DFT results

Task: estimate the DFT (PBEsol) result for Sr2CoAuN (space group P4/mmm).
Answer: K<sub>0</sub> 78 GPa

Task: estimate the rev-vdW-DF2 result for WNiF<sub>6</sub> (space group No. 148).
Answer: magnetization M 0.00 μB/atom

Q: What does rVV10 give for CdPb<sub>3</sub>SSe<sub>3</sub> (space group No. 44) (-0.5% biaxial strain parallel to (001))?
A: The lowest Γ-point phonon frequency excluding acoustic modes (imaginary reported as negative) is 27.21 cm^-1.

Task: estimate the DFT (PBEsol) result for Zr<sub>2</sub>HfN<sub>4</sub> (space group No. 8) (remark: doubtful).
Answer: orientationally averaged electronic relative permittivity ε<sub>r</sub>,∞ 10.66 and directionally averaged long-wavelength refractive index 3.266

In experiments on unstrained Sn (beta-Sn, body-centred tetragonal, I41/amd), the highest zone-centre phonon is 125.1 cm⁻¹ (300 K, Raman scattering).
Q: What does LDA+SOC give for β-elemental tin (space group No. 141) (uniaxial strain ∥ [001]: +1%, transverse dimensions constant) (remark: without LO-TO splitting)?
A: The highest-frequency Γ mode without LO–TO splitting is 134 cm^-1.

Task: estimate the r2SCAN meta-GGA result for L12 Ni<sub>3</sub>Pt (space group No. 221) (+0.5% biaxial strain parallel to (001)).
Answer: volume per atom 11.9 Å^3/atom

Task: estimate the HSE06 hybrid DFT result for InSr<sub>3</sub>O (space group No. 221) (lattice fixed to that of Ba<sub>3</sub>InO).
Answer: theoretical band gap E<sub>g</sub> 0.00 eV

Task: estimate the r2SCAN meta-GGA result for TaGe2 (space group I4/mcm).
Answer: out-of-plane (c-axis) ρλ product 9.682 10⁻¹⁶ Ω m²

Q: What does r2SCAN meta-GGA give for PdRuYLa (space group No. 216)?
A: The electron-phonon resistivity at 300 K is 26.3 uOhm cm.

Task: estimate the r2SCAN meta-GGA result for Mg4SiGeO8 (space group F-43m).
Answer: electron effective mass 0.38 m₀

Task: estimate the rVV10 result for BiLuO<sub>3</sub> (space group No. 161).
Answer: formation energy per atom -2.56 eV per atom

Task: estimate the r2SCAN meta-GGA result for ordered Ca<sub>2</sub>SnTe<sub>0.5</sub>Se<sub>2.5</sub> (space group No. 12).
Answer: volume per atom 27.9 Å^3/atom